Calculated properties

DFT-r2SCAN run on MoWPt4 (C2/m), -1.6% biaxial strain in the (100) plane finished: cell length a = 4.870 Å, b-axis length = 8.180 Å, lattice parameter c = 4.753 Å, volumetric mass density = 19.74 g/cm³, average nearest-neighbor distance ⟨d_NN⟩ = 2.697 Å, minimum first-shell distance around Pt = 2.678 Å
DFT-PBEsol run on Au1 Ce1 Ge1 (P6₃mc, No. 186), -0.8% biaxial strain in the (11-20) plane finished: cell length a = 4.382 Å, lattice parameter c = 7.718 Å, volumetric mass density = 10.52 g/cm³, average nearest-neighbor distance ⟨d_NN⟩ = 2.727 Å, minimum first-shell distance around Au = 2.555 Å, maximum distance from Au to its first-shell neighbors = 2.568 Å; vs measured: unstrained Au1 Ce1 Ge1 (P63mc): a = 4.457, c = 7.852 Å (15 K, neutron powder diffraction)
DFT-r2SCAN run on MgSnP2O8 (C2/m), -1% biaxial strain in the (010) plane finished: cell length a = 7.829 Å, b-axis length = 5.284 Å, lattice parameter c = 6.474 Å, volumetric mass density = 4.130 g/cm³, average nearest-neighbor distance ⟨d_NN⟩ = 1.602 Å, minimum first-shell distance around Mg = 1.953 Å
DFT-r2SCAN run on Ga2GeO5 (Pnnm) finished: cell length a = 8.131 Å, b-axis length = 8.297 Å, lattice parameter c = 5.863 Å, volumetric mass density = 4.904 g/cm³, average nearest-neighbor distance ⟨d_NN⟩ = 1.811 Å, minimum first-shell distance around Ga = 1.892 Å; vs measured: density 4.98 g/cm³